DFT results

When KLaPdO3 (space group C2/m) is calculated with GGA-PBE, the minimum distance between any two atoms is 2.019 Å. We ran r²SCAN+SOC on a neutral H interstitial in Ba2TiNbO6 (space group P4/mmm) (30-atom cell, from the pure elements) (remark: doubtful: it includes the strain energy of another functional's geometry) and found that its defect formation enthalpy ΔHf is 1.50 eV. When BeZn2S3 (space group P3m1) is calculated with PET-MAD-S 1.6 (machine-learned potential), the bulk modulus B0 is 80 GPa. When B_Si in ordered Ge0.875Si0.125 (space group R3) (site fraction 1/4) is calculated with GFN1-xTB (tight binding), the average DOS within approximately ±0.4 eV of the Fermi level is 0.187 states/eV per atom. When the (100) face of Al3P2As (space group Imm2) (5.9 Å thin film) is calculated with PBE+D3(BJ) (remark: doubtful: it includes the strain energy of another functional's geometry), the surface energy per unit area is 1.17 J m-2. We ran r²SCAN on Ta_Zr in MgCu2-type ZrV2 (site fraction 1/8) (remark: doubtful) and found that its average DOS within approximately ±0.4 eV of the Fermi level is 1.684 states/eV per atom. When a two-dimensional structure of indium(I) bromide (space group Cmcm) (2-layer-thick film) is calculated with PBE0@PBE, the IP is 5.05 eV. We ran HSE06@PBE on a two-dimensional structure of 10H-lead(II) iodide (layer number N = 1) and found that its calculated smallest direct gap is 3.588 eV. As measured, PbI2 (R-3m) has a band gap of 2.8 eV (film, 2 layers, scanning tunnelling spectroscopy).